Calculated properties

Co4N (Pm-3m) was studied in PET-OMat-S (machine-learned potential) (remark: without LO-TO splitting), where its highest optical phonon frequency at Γ equals 626 1/cm.
AsIr2SbSe2 (No. 4) (under uniaxial strain of -0.75% in the [001] direction) was studied in HSE06, where its theoretical VBM–CBM gap equals 1.75 eV.
Within OFR2, intermetallic LaPd2Ga3 (No. 191) is found to have an E_f of -0.78 eV atom⁻¹.
Within HSE06, BaAuGe (P-6m2) (remark: without LO-TO splitting) is found to have a highest optical phonon frequency at Γ of 169 1/cm.
Within PBEsol, In4NSb3 (No. 160) is found to have a minimum optical phonon frequency ω_min at the Γ point (imaginary modes negative) of 24.08 1/cm.
Cd3Mg2S3Se2 (No. 160) ((0001) in-plane biaxial strain of -1.5%) was studied in r²SCAN, where its volume per atom equals 25.2 Å^3/atom.
Within r²SCAN, LaScS2 (lanthanum scandium sulfide) (No. 166) (remark: without LO-TO splitting) is found to have a highest optical phonon frequency at Γ of 293 1/cm.
Within LDA, rock-salt GeSe (Fm-3m) is found to have a volume per atom of 21.0 Å^3/atom. Measurements on GeSe (Pnma) find a volume of 22.57 Å³/atom (diffraction).
Within AM05, Sr4MgAg (P4/mmm) is found to have an E_f of -0.07 eV atom⁻¹.
CaHgCl2 (calcium mercury chloride) (No. 166) was studied in PET-MAD-S 1.6 (machine-learned potential) (remark: without LO-TO splitting), where its highest optical phonon frequency at Γ equals 277 1/cm.
BaRh2Sb (R-3m) was studied in PBEsol+DMFT, where its theoretical VBM–CBM gap equals 0.00 eV.
Within PBEsol0, KN2P (No. 227) is found to have a theoretical minimum direct band gap of 4.493 eV.
Within HISS, Na2MgTiTe4 (sodium magnesium titanium telluride) (No. 10) is found to have a volume per atom of 27.8 Å^3/atom.
Within PET-OMat-S+D3(BJ) (machine-learned potential), InGaAl2Sb4 (P-42m) is found to have a volume per atom of 30.4 Å^3/atom.
Within r2SCAN+D4, Cu2Se (copper selenide) (No. 224) is found to have a volume per atom of 22.8 Å^3/atom. When Cu2Se (F-43m) is measured, the volume is 16.60 Å³/atom (diffraction).
Within AM05, K2AcLaSe4 (potassium actinium lanthanum selenide) (No. 10) is found to have a theoretical minimum direct band gap of 2.365 eV.
CaN2 (calcium nitride) (No. 139) was studied in r²SCAN, where its volume per atom equals 12.6 Å^3/atom.
AcK2SbSe4 (No. 10) was studied in BLYP, where its volume per atom equals 34.7 Å^3/atom.
Within MACE-MPA-0 (machine-learned potential), intermetallic Mg3IrAu2 (No. 123) is found to have a Hill-averaged shear modulus G_H of 35.45 GPa, an isotropic Young's modulus in the Voigt–Reuss–Hill (VRH) scheme of 94.48 GPa, a C11 of 128.3 GPa, a C12 of 76.82 GPa, a C13 of 85.09 GPa and a C33 of 101.3 GPa.
Within DD-RSH-CAM, K2MgNa2P4Zn3 (No. 42) (under uniaxial strain of +3% in the [100] direction) is found to have a theoretical minimum direct band gap of 1.776 eV.
Within HSE06, SrC2 (C2/m) is found to have an average Sr-site bond length (9 nearest neighbors) of 2.904 Å.
Ba2SrBr6 (barium strontium bromide) (No. 189) was studied in PBE0, where its theoretical VBM–CBM gap equals 5.50 eV.
chalcopyrite As2SnZn (No. 122) was studied in MS1, where its volume per atom equals 25.4 Å^3/atom. When it is measured, the volume is 25.04 Å³/atom (diffraction).
Within PBEsol, Pt3S2Se6 (No. 1) is found to have a shear sound speed (polycrystalline) of 2.152 km/s and a Debye characteristic temperature from elastic data of 265.4 K.
LiCuAl2Se4 (I-4) was studied in r²SCAN, where its hole conductivity effective mass (directional harmonic mean) equals 0.839 m_0.
Within optB88-vdW, intermetallic YRhAuCd (No. 47) is found to have a volume per atom of 19.6 Å^3/atom.
Within N12, AsNb8P7 (No. 35) (under 3 GPa pressure) is found to have a volume per atom of 15.1 Å^3/atom.
AsP3Sn2Zn2 (No. 5) was studied in r²SCAN, where its hole conductivity effective mass (directional harmonic mean) equals 0.183 m_0, its Hill-averaged shear modulus G_H equals 41.53 GPa, its isotropic Young's modulus in the Voigt–Reuss–Hill (VRH) scheme equals 104.2 GPa, its ν_H equals 0.254, its longitudinal wave speed c_L in a polycrystal equals 5.129 km/s and its shear sound speed (polycrystalline) equals 2.945 km/s.
intermetallic NbW2Pt3 (No. 123) was studied in PBEsol, where its volume per atom equals 15.3 Å^3/atom.
Within MN12-SX, intermetallic HfAuIn (No. 216) is found to have a theoretical minimum direct band gap of 1.323 eV.
NaAgN2O6 (R-3) was studied in MACE-MPA-0 (machine-learned potential), where its volume per atom equals 13.7 Å^3/atom.
Al3AsBPSb2 (No. 38) was studied in HISS, where its volume per atom equals 22.5 Å^3/atom.